Simulation summary

Ba₂PCl (space group R3̄m), +4.5% strain applied along the [11̄00] axis; DFT-PBE; volume: 37.6 Å³/atom; vs measured: unstrained Ba2PCl (R-3m): volume = 35.15 Å³/atom (diffraction)
Ba₂OTe (space group R3̄m); SevenNet-0 (machine-learned potential); volume: 31.6 Å³/atom; vs measured: Ba2OTe (P4/nmm): volume = 31.49 Å³/atom (200 K, diffraction)